Q: What does HSE06@PBE give for Mg2SiO4 in I4/mmm?
A: The calculated band gap is 5.27 eV.
In experiments on Mg2SiO4 (forsterite, Pnma), the band gap is 8.8 eV.

Task: estimate the HSE06@PBE result for ordered GaTe0.25Se0.75 in P-3m1 ([11-20]–[0001] shear strain: +2.25%).
Answer: calculated band gap 1.32 eV

Q: What does HSE06@PBE give for Y2GeSiO7 in Cm?
A: The calculated band gap is 6.33 eV.

Task: estimate the HSE06@PBE result for ordered GaP0.25As0.75 in P3m1.
Answer: calculated band gap 1.18 eV
Measurements on GaP0.25As0.75 (alloy, F-43m) find a band gap of 1.72 eV (film, photoluminescence).